{"compound": "CdP4", "space_group": "P21/c", "method": "r2SCAN0", "lattice constant a [Å]": 5.279, "lattice constant b [Å]": 5.159, "lattice constant c [Å]": 7.620, "cell angle β [degrees]": 99.13, "experiment": "a = 5.27, b = 5.19, c = 7.66 Å (X-ray diffraction, on the paper's own axes)"}
{"compound": "Li2SO4·H2O", "space_group": "P21", "system": "geometry: r2SCAN", "method": "r2SCANh", "theoretical band gap [eV]": 7.41}